First-principles data

GGA-PBE gives O6ScSr2Ta (C2/m) (remark: without LO-TO splitting) an ω_max(Γ) of 801 cm-1.
MACE-MPA-0 (machine-learned potential) gives Nb2Se6Zn (P42/mnm) (under an applied pressure of 4 GPa) a cell volume per atom of 22.5 A^3/atom.
GGA-PBE predicts that Ti2AgAl (P4/mmm) has a DOS within ~0.2 eV of E_F of 1.115 states/eV per atom, an average Fermi velocity of 2.696 10⁵ m/s, a ħω_p (directional average) of 4.134 eV, an in-plane Drude plasma frequency of 4.595 eV, an intraband plasma frequency ω_p (E ∥ c) of 3.008 eV and a direction-averaged ρλ of 8.972 10⁻¹⁶ Ω m².
r2SCAN+D3(BJ) gives ordered InTe0.125S0.125Se0.75 (R3m) ((0001)-plane biaxial strain: -3%, cell clamped out of plane) a m_e* of 0.15 m_e.
SCAN gives MnP-type NiSi (Pnma) a DOS within ~0.2 eV of E_F of 0.240 states/eV per atom.
GGA-PBEsol predicts that hexagonal SZn has a cell volume per atom of 19.2 A^3/atom. Experimentally, it has a volume of 19.81 Å³/atom (diffraction).
SevenNet-l3i5 (machine-learned potential) predicts that AuPd (P4/nmm) has a cell volume per atom of 16.7 A^3/atom.
PBEsol+D3 gives ordered NaBiS1.5Te0.5 (Cm) (-0.8% [100] uniaxial strain) a theoretical lowest direct bandgap of 1.265 eV.
rev-vdW-DF2 predicts that InPd (Pm-3m) has a DOS within ~0.2 eV of E_F of 0.402 states/eV per atom and an average Fermi velocity of 9.296 10⁵ m/s.
GGA-PBE predicts that CuH2AsO4 (Pna21) (-1% uniaxial strain along [010]) (remark: doubtful: the gap is so narrow that the bands may be inverted) has a m_e* of 0.53 m_e.
GGA-PBEsol gives rock-salt BrRb (Fm-3m) a cell volume per atom of 40.1 A^3/atom. Measurements on it find a volume of 40.65 Å³/atom (diffraction).
PET-OMat-S (machine-learned potential) gives VSnSe4 (P2/m) (remark: doubtful: it includes the strain energy of another functional's geometry) a ΔE_f of -0.43 eV/atom.
GGA-PBEsol gives Ge2S8SiZr (C2/m) a DOS within ~0.4 eV of E_F of 0.180 states/eV per atom.
LDA gives Cl2IK3 (P-6m2) (under an applied pressure of 4 GPa) a cell volume per atom of 27.7 A^3/atom.
GGA-PBEsol gives Al2Co3GeO8 (Imm2) (-1.5% [100] uniaxial strain) a cell volume per atom of 9.5 A^3/atom.
PET-OMat-S+D3(BJ) (machine-learned potential) predicts that HgI4Pb (P3m1) has a cell volume per atom of 38.7 A^3/atom.